First-principles data

crystal; space group; case; theory; remark; ω_max(Γ) [1/cm]; experimental value
Mg2YPt2; I4/mmm; -; DFT (PBEsol); without LO-TO splitting; 362; -
TiSi2C3; P63mc; under uniaxial strain of +3% in the [0001] direction; DFT (PBEsol); without LO-TO splitting; 813; -
hexagonal SnNi3; -; under biaxial strain of -1.6% in the (10-10) plane; HSE06 hybrid DFT; without LO-TO splitting; 283; -
BiAlZn2O6; R3; -; r2SCAN meta-GGA; without LO-TO splitting; 625; -
NbHf3CN3; Pmm2; -; PET-OMAD-S (machine-learned potential); without LO-TO splitting; 643; -
AlPd2Mg2; Immm; -; HSE06 hybrid DFT; without LO-TO splitting; 372; -
wurtzite InAs; P63mc; +0.8% uniaxial strain along [0001]; r2SCAN meta-GGA; without LO-TO splitting; 211; InAs (P63mc): highest zone-centre phonon 217.2 cm⁻¹ (nanostructure, 78 K, Raman scattering)
AlSc7N8; Cmmm; -; r2SCAN meta-GGA; without LO-TO splitting; 678; -
LuSrO4; Cm; -; r2SCAN meta-GGA; "doubtful: a missing or small moment may come from starting with too little spin, or none; without LO-TO splitting"; 1026; -
MgHgSe2; Pmc21; +3.6% biaxial (001) strain at constant perpendicular cell length; DFT (PBEsol); without LO-TO splitting; 247; -
Al4AsSb3; P3m1; -; BEEF-vdW; without LO-TO splitting; 342; -
Zr2PtNiGe2; R3m; -; MACE-MPA-0 (machine-learned potential); without LO-TO splitting; 233; -
Al2B3N5; R3m; -; r2SCAN meta-GGA; without LO-TO splitting; 1227; -
AlCuCo2; Fm-3m; -; HSE06 hybrid DFT; "doubtful; without LO-TO splitting"; 292; -
delafossite CuScO2; R-3m; under biaxial strain of +1% in the (11-20) plane; rigid-ion Morse (force field); without LO-TO splitting; 786; -
HfSc3Sb2C2; P3m1; -; SevenNet-l3i5 (machine-learned potential); without LO-TO splitting; 471; -
SiSe2; I-42d; at a pressure of 6 GPa; DFT (PBEsol); without LO-TO splitting; 459; SiSe2 (bulk chain structure of edge-sharing tetrahedra, Ibam) at ambient pressure: highest zone-centre phonon 515 cm⁻¹ (Raman)
HfPS; P4/nmm; -; optB86b-vdW; without LO-TO splitting; 359; -
RhLiF4; Cmmm; uniaxial ε_[010] = +2.4%, ε⊥ = 0; DFT (PBEsol); without LO-TO splitting; 559; -
InZr2C; R3m; -; HSEsol; without LO-TO splitting; 602; -
VNa2KO4; I-42m; at a pressure of 7.5 GPa; HSE06 hybrid DFT; without LO-TO splitting; 887; -
Sn3Zr2S4Se6; P3m1; -; r2SCAN+D3(BJ); without LO-TO splitting; 332; -
MgCd3SeTe3; P3m1; -; PET-MAD-S 1.6 (machine-learned potential); without LO-TO splitting; 268; -
B20 RuGe; P213; -1% uniaxial strain along [001]; SOGGA; without LO-TO splitting; 308; -
Au2InAsS4; P1; -; DFT (PBEsol); without LO-TO splitting; 364; -
K4CsH5; C2/m; -; MACE-MPA-0 (machine-learned potential); without LO-TO splitting; 795; -
AlGaCu2O2Se2; C2; -; MACE-MPA-0 (machine-learned potential); without LO-TO splitting; 696; -
MoZrS4; Pmmn; under uniaxial strain of +3.6% in the [100] direction; GFN1-xTB (tight binding); "doubtful: it relaxed to a cell whose proportions differ from the given one's by over 8%; without LO-TO splitting"; 333; -
K2CsSbO4; I-42m; at a pressure of 5 GPa; r2SCAN meta-GGA; without LO-TO splitting; 745; -
ZnCuY2P2O2; P-4m2; using the Y2CuZnAs2O2 cell parameters; r2SCAN meta-GGA; without LO-TO splitting; 528; -
cooperite (PtS); -; under uniaxial strain of -0.5% in the [100] direction; rev-vdW-DF2; without LO-TO splitting; 463; -
In3P2Sb; P3m1; -; PET-OMAD-S (machine-learned potential); without LO-TO splitting; 310; In3P2Sb (alloy, F-43m): highest zone-centre phonon 295 cm⁻¹ (film, room-temperature Raman scattering)